DFT results

At the r2SCAN level, Mg5ScAl7Si5N18 (P1, #1) shows a piezoelectric coefficient e33 along the direction of its maximum of 1.97 C/m², a largest d33 over all crystal orientations of 8.7 pC/N, a g33,max of 72.8 mV m/N, a max. piezoelectric shear coefficient d_shear of 10.2 pC/N, a hydrostatic piezoelectric coefficient dh of 2.0 pC/N and a highest piezoelectric coupling k² for thickness-longitudinal vibration of 11.4 %.
According to r2SCAN, Ca3Au3SnAs2 (P-62m, #189) has a magnetic moment of 0.0 μB per atom.
According to r2SCAN, LiAlS2 (P2/m, #10) has a magnetic moment of 0.0 μB per atom.
At the r2SCAN level, Sc2IrH2 (I4/mmm, #139) shows a magnetic moment of 0.0 μB per atom.
According to r2SCAN, of the electrons alone, at long wavelengths, Nd2TiO5 (Pnma) has a refractive index of 2.053 and a birefringence of 0.040.
At the r2SCAN level, Ca7Tl3N2 (Cmmm, #65) shows a V/N of 24 Å³/atom. In the lab, it shows a volume of 24.67 Å³/atom (diffraction).
At the r2SCAN+rVV10, averaged at 300 K level, ordered In2Te0.5Se2.5 (P1, #1) shows a direction-averaged hole mass of 0.75 m_0.
According to r2SCAN+D4, averaged at 300 K, Cd3Se2Br2 (Pmc21, #26) has a direction-averaged hole mass of 0.82 m_0.
At the r2SCAN, for the best-conducting or the mean polarisation level, BaMg3Zn2 (P6/mmm, #191) shows a lowest plasmon energy ħω_p (highest-conductivity or averaged polarization) of 10.06 eV.
At the Boltzmann equation in PET-MAD, on a structure that the potential relaxed and DFT didn't level, AgInHfS4 (Imma, #74) (temperature: 300) shows a mean LTC at 300 K (phonon Boltzmann equation, machine-learned force field) of 1.42 W/(m K), a lattice thermal conductivity (LTC) along the highest-LTC direction, MLFF-based BTE, 300 K of 1.82 W/(m K), a phonon thermal conductivity κph in the direction where it is lowest, from the Boltzmann equation with an ML potential at 300 K of 1.08 W/(m K), a max/min LTC anisotropy at 300 K (MLIP-BTE) of 1.69, an average lattice thermal conductivity without isotope scattering at 300 K from the Boltzmann transport equation with a machine-learned interatomic potential of 1.43 W/(m K) and an average fractional linewidth Γ/ω at T = 300 K from the phonon BTE with an ML potential of 4.4 %.
According to PBEsol, La2MgTiO6 (P21/m, #11) has a magnetic moment of 0.0 μB per atom.
According to r2SCAN, chalcopyrite CuGaS2 (remark: without LO-TO splitting) has an ω_max(Γ) of 361 cm⁻¹. In the lab, CuGaS2 (I-42d) shows a highest zone-centre phonon of 372 cm⁻¹ (chalcopyrite, Raman spectroscopy).
According to HSE06, KLuInF7 (Amm2, #38) has a calculated band gap of 7.1 eV.
At the r2SCAN level, InSn2I5 (I4/mcm, #140) shows a magnetic moment of 0.0 μB per atom.
At the r2SCAN+D4 level, GaPO4 (C2221, #20) shows a V/N of 13 Å³/atom. In experiments on it, the volume is 13.89 Å³/atom (diffraction).
At the r2SCAN level, Ca3SbH(BH4)2 (P21, #4) (nonmagnetic calculation) shows a V/N of 13 Å³/atom.